formula & symmetry & case & experimental value & functional & remark & result \\
\hline
InPd$_2$Sb & P$\bar{6}$m2 & - & - & optB88-vdW & - & density of states within about 0.2 eV of the Fermi level 0.571 states/eV per atom; mean Fermi velocity 6.479 10⁵ m/s \\
α-magnesium & - & -1.5% biaxial strain in the (0001) plane & - & r²SCAN & - & density of states within about 0.2 eV of the Fermi level 0.381 states/eV per atom; mean Fermi velocity 9.363 10⁵ m/s; Drude plasma energy (mean over directions) 7.350 eV; Drude plasma energy (in the basal plane) 6.970 eV; Drude plasma energy (along c) 8.056 eV; resistivity times mean free path, ρλ (mean over directions) 10.64 10⁻¹⁶ Ω m² \\
AuIn2Sn & P-6m2 & - & - & GGA-PBEsol & - & density of states within about 0.2 eV of the Fermi level 0.401 states/eV per atom; Drude plasma energy (mean over directions) 8.101 eV; Drude plasma energy (in the basal plane) 7.950 eV; Drude plasma energy (along c) 8.395 eV; resistivity times mean free path, ρλ (mean over directions) 9.623 10⁻¹⁶ Ω m²; resistivity times mean free path, ρλ (in the basal plane) 10.03 10⁻¹⁶ Ω m² \\
Ca$_2$N (dicalcium nitride) & R$\bar{3}$m & at 2 GPa & - & DFT-LDA & - & density of states within about 0.2 eV of the Fermi level 0.309 states/eV per atom; mean Fermi velocity 4.387 10⁵ m/s \\
AlB2-type ZrB2 & P6/mmm & - & - & r²SCAN & - & density of states within about 0.2 eV of the Fermi level 0.100 states/eV per atom; Drude plasma energy (mean over directions) 4.544 eV; Drude plasma energy (in the basal plane) 4.619 eV; Drude plasma energy (along c) 4.390 eV; resistivity times mean free path, ρλ (mean over directions) 22.87 10⁻¹⁶ Ω m²; resistivity times mean free path, ρλ (in the basal plane) 22.11 10⁻¹⁶ Ω m² \\
L12 zirconium trialuminide & Pm$\bar{3}$m & - & - & revTPSS & - & density of states within about 0.2 eV of the Fermi level 0.439 states/eV per atom; mean Fermi velocity 7.510 10⁵ m/s \\
rock-salt zirconium carbide & Fm$\bar{3}$m & +3% biaxial strain in the (001) plane & - & GGA-PBE & - & density of states within about 0.2 eV of the Fermi level 0.149 states/eV per atom; Drude plasma energy (mean over directions) 3.231 eV; Drude plasma energy (in the basal plane) 3.256 eV; Drude plasma energy (along c) 3.180 eV; resistivity times mean free path, ρλ (mean over directions) 29.65 10⁻¹⁶ Ω m²; resistivity times mean free path, ρλ (in the basal plane) 28.72 10⁻¹⁶ Ω m² \\
B2 MgSc & Pm$\bar{3}$m & - & - & GGA-PBE & - & density of states within about 0.2 eV of the Fermi level 1.219 states/eV per atom; mean Fermi velocity 3.134 10⁵ m/s \\
CaAl6 & Pm-3m & - & - & GGA-PBEsol & - & density of states within about 0.2 eV of the Fermi level 0.220 states/eV per atom; elastic constant C11 86.75 GPa; elastic constant C12 10.05 GPa; elastic constant C44 -13.83 GPa \\
fluorite-type lanthanum dihydride & - & - & - & GGA-PBE & - & density of states within about 0.2 eV of the Fermi level 0.319 states/eV per atom; mean Fermi velocity 5.065 10⁵ m/s \\
AlB2-type scandium diboride & P6/mmm & - & - & LDA (VWN) & - & density of states within about 0.2 eV of the Fermi level 0.310 states/eV per atom; mean Fermi velocity 5.982 10⁵ m/s \\
B2 cobalt aluminide & Pm$\bar{3}$m & +2.25% biaxial strain in the (111) plane & - & r²SCAN & - & density of states within about 0.2 eV of the Fermi level 0.384 states/eV per atom; mean Fermi velocity 3.064 10⁵ m/s; Drude plasma energy (mean over directions) 3.683 eV; Drude plasma energy (in the basal plane) 3.685 eV; Drude plasma energy (along c) 3.680 eV; resistivity times mean free path, ρλ (mean over directions) 20.16 10⁻¹⁶ Ω m² \\
NbTiCN & P3m1 & on the lattice of NbWCN & - & r²SCAN & - & density of states within about 0.2 eV of the Fermi level 0.647 states/eV per atom; mean Fermi velocity 2.492 10⁵ m/s \\
Heusler LuNi$_2$Sn & Fm$\bar{3}$m & - & - & AM05 & - & density of states within about 0.2 eV of the Fermi level 0.655 states/eV per atom; mean Fermi velocity 3.811 10⁵ m/s \\
Y$_2$C (diyttrium carbide) & R$\bar{3}$m & -2% biaxial strain in the (0001) plane & - & GGA-PBEsol & - & density of states within about 0.2 eV of the Fermi level 0.857 states/eV per atom; mean Fermi velocity 2.415 10⁵ m/s; Drude plasma energy (mean over directions) 2.817 eV; Drude plasma energy (in the basal plane) 3.152 eV; Drude plasma energy (along c) 1.982 eV; resistivity times mean free path, ρλ (mean over directions) 16.69 10⁻¹⁶ Ω m² \\
Cu3Au-type ZrIr$_3$ & - & - & - & r2SCAN+rVV10 & - & density of states within about 0.2 eV of the Fermi level 0.650 states/eV per atom; mean Fermi velocity 5.279 10⁵ m/s \\
WC-type niobium nitride & P$\bar{6}$m2 & +1% biaxial strain in the (11-20) plane & NbN (Fm-3m): plasma energy = 10.6 eV (film, ellipsometry) & GGA-PBEsol & - & density of states within about 0.2 eV of the Fermi level 0.111 states/eV per atom; Drude plasma energy (mean over directions) 1.600 eV; resistivity times mean free path, ρλ (mean over directions) 62.17 10⁻¹⁶ Ω m²; energy relative to the unstrained cell 4.879 meV/atom; mean in-plane stress, positive in tension 7.230 GPa \\
LiAg$_2$Ge & Fm$\bar{3}$m & - & - & r²SCAN & - & density of states within about 0.2 eV of the Fermi level 0.238 states/eV per atom; mean Fermi velocity 10.76 10⁵ m/s \\
LaRhSi$_3$ & I4mm & - & - & GGA-PBE & - & density of states within about 0.2 eV of the Fermi level 0.358 states/eV per atom \\
Al$_3$PN$_2$ & P3m1 & - & - & TPSS & - & density of states within about 0.2 eV of the Fermi level 0.113 states/eV per atom \\
NbMo & Pm-3m & - & - & r²SCAN & - & density of states within about 0.2 eV of the Fermi level 0.563 states/eV per atom; mean Fermi velocity 8.669 10⁵ m/s; shear modulus (Hill average) 79.83 GPa; Young's modulus (Hill average) 214.2 GPa; Drude plasma energy (mean over directions) 8.349 eV; resistivity times mean free path, ρλ (mean over directions) 6.522 10⁻¹⁶ Ω m² \\
L12 TiPd$_3$ & - & - & - & GGA-PBEsol & doubtful & density of states within about 0.2 eV of the Fermi level 0.314 states/eV per atom \\
SiC (silicon carbide) & P6$_3$/mmc & - & - & GGA-PBEsol & - & density of states within about 0.2 eV of the Fermi level 0.119 states/eV per atom; energy relative to the zinc blende structure 706.7 meV/atom \\
alpha-tantalum hemicarbide & P$\bar{3}$m1 & +1% uniaxial strain along [0001] & - & GGA-PBEsol & - & density of states within about 0.2 eV of the Fermi level 0.231 states/eV per atom; resistivity times mean free path, ρλ (mean over directions) 25.44 10⁻¹⁶ Ω m²; resistivity times mean free path, ρλ (in the basal plane) 26.91 10⁻¹⁶ Ω m²; resistivity times mean free path, ρλ (along c) 22.92 10⁻¹⁶ Ω m²; energy relative to the unstrained cell 1.994 meV/atom; uniaxial stress, positive in tension 4.419 GPa \\